| crystal | symmetry | case | functional | remark | computed bandgap [eV] | lab value |
|---|---|---|---|---|---|---|
| TiBa₂O₄ | I4/mmm, #139 | - | r²SCAN | - | 2.20 | - |
| GeO₂ | Ia3̄d, #230 | - | HSE06 | - | 4.88 | GeO2 (rutile, P42/mnm): band gap = 4.68 eV (10 K, optical absorption) |
| Ag₄SO₄Te | P2₁3, #198 | - | HSE06 | - | 1.62 | - |
| Cu₃Sc₃Sb₄ | I4̄3d, #220 | - | HSE06 | - | 0.55 | - |
| CeBiHf6Si8O32 | I-4 | - | r²SCAN | - | 0.00 | - |
| MoLaN₃ | R3c, #161 | - | HSE06 | - | 1.98 | - |
| RuMg₅Cs₆Br₁₈ | P3̄1m, #162 | - | HSE06 | - | 3.42 | - |
| Ba₂Si₃O₈ | P2₁/c, #14 | - | HSE06 | - | 6.30 | - |
| BiKTeS | F4̄3m, #216 | - | HSE06 | - | 1.99 | - |
| Ga₂MgGeP₄ | I4̄2m, #121 | start: r²SCAN | GW (G0W0@r²SCAN) | - | 2.38 | - |
| LiTeOF₅ | P1, #1 | - | HSE06 | - | 4.78 | - |
| Mg₂SiO₄ | Fd3̄m, #227 | - | r²SCAN+rVV10 | - | 5.98 | Mg2SiO4 (forsterite, Pnma): band gap = 8.4 eV (single crystal) |
| Sr6O5Cl2 | R-3m | - | r²SCAN+rVV10 | - | 3.88 | - |
| V₂Li₄O₇ | P2₁2₁2₁, #19 | - | HSE06 | - | 5.16 | - |
| SnZr₂O₆ | P4₂/mnm, #136 | - | DD-r²SCANH with spin-orbit coupling | - | 5.28 | - |
| Ga₃Be₂Hg₂Cu₃Te₁₀ | C2, #5 | - | HSE06 | - | 1.35 | - |
| ZrCuKSe₃ | Cmcm, #63 | - | HSE06 | - | 0.99 | band gap = 0.9 eV (powder, diffuse reflectance) |
| Ti3MoAl2 | P-3m1 | - | r²SCAN | - | 0.00 | - |
| AgBaTeF | P4/nmm, #129 | - | G0W0 with spin-orbit coupling | - | 2.61 | - |
| MnBi₇GdGe₇Te₂₀ | Cm, #8 | - | HSE06 | - | 1.13 | - |
| Na2ZnSiO4 | Pc | - | HSE06 | - | 5.06 | - |
| PrNaTe₂ | R3̄m, #166 | - | HSE06 | 4f levels left out | 1.72 | - |
| Zn3CoSe4 | I-42m | - | HSE06 | - | 2.74 | - |
| Hf2N2Te | P63/mmc | - | HSE06 | - | 0.00 | - |
| Ti₃MnO₇ | P1̄, #2 | - | HSE06 | - | 2.57 | - |
| GaKO₂ | I4̄2d, #122 | - | HSE06 | - | 4.84 | - |
| Sr4Mg2WTeO12 | P-1 | - | r²SCAN+rVV10 | - | 3.60 | - |
| TcZn₂CdMg₁₂Te₁₆ | I4̄2m, #121 | - | r²SCAN+rVV10 | - | 1.65 | - |
| Cu₃Y₃Sb₄ | I4̄3d, #220 | - | HSE06 | - | 0.63 | - |
| Tl2Sr11Zn23O36 | P1 | - | HSE06 | - | 2.17 | - |
| CuGaSiTe4 | I-4 | - | DD-r²SCANH with spin-orbit coupling | - | 1.36 | - |
| V3(PO4)2 | Cmce | - | HSE06 | - | 3.59 | - |